Simulation summary

[r²SCAN] hexagonal Mo6Ni2N9 in P63/mcm: B0 = 272 GPa
[r²SCAN] Li2VN2 in P42/nmc: B0 = 113 GPa
[r²SCAN] WMoSi4 in P4/mmm: B0 = 227 GPa
[r²SCAN] orthorhombic PdCa2Te in Cmcm: B0 = 40 GPa
[r²SCAN] trigonal CrHf4C3P2 in P-3m1: B0 = 190 GPa
[r²SCAN] tetragonal AgPd6Mg2 in P42/mnm: B0 = 138 GPa
[r²SCAN+U] BeTi11O20 in P-1: B0 = 170 GPa
[r²SCAN+rVV10] triclinic YLa2B3N6 in P-1: B0 = 136 GPa
[r²SCAN] hexagonal Be2MoC2 in P63/mmc: B0 = 277 GPa
[r²SCAN+D4] La4SbO4I in P-1: B0 = 68 GPa
[r²SCAN] tetragonal MoNb5Sb2 in P-4m2: B0 = 190 GPa
[r²SCAN] Ca2AgAuAs2 in Pmmn: B0 = 64 GPa
[r²SCAN+U] monoclinic V16Mg9O25 in C2/m: B0 = 178 GPa
[r²SCAN] tetragonal K2O in I41/amd: B0 = 21 GPa
[r²SCAN+U] monoclinic Pa2Ni3O8 in C2/m: B0 = 153 GPa
[r²SCAN] monoclinic Pd7Co2Te6 in C2: B0 = 80 GPa
[r²SCAN+U] hexagonal MnCsF3 in P63/mmc: B0 = 56 GPa
[r²SCAN] Ruddlesden-Popper SnBa2O4 in I4/mmm: B0 = 110 GPa
[r²SCAN] PbCu2O2 in C2/c: B0 = 59 GPa
[r²SCAN+rVV10] tetragonal ordered HgSn0.5Ge0.5As2 in I-4: B0 = 61 GPa
[r²SCAN] orthorhombic PtMnGe in Pnma: B0 = 138 GPa
[r²SCAN+U] monoclinic CuSO4 in C2/c: B0 = 62 GPa
[r²SCAN+U] triclinic TaTiO4 in P-1: B0 = 226 GPa
[r²SCAN] AlScO3 perovskite: B0 = 229 GPa [experiment: bulk modulus 218 GPa (isothermal equation of state from diffraction to 5.2 GPa)]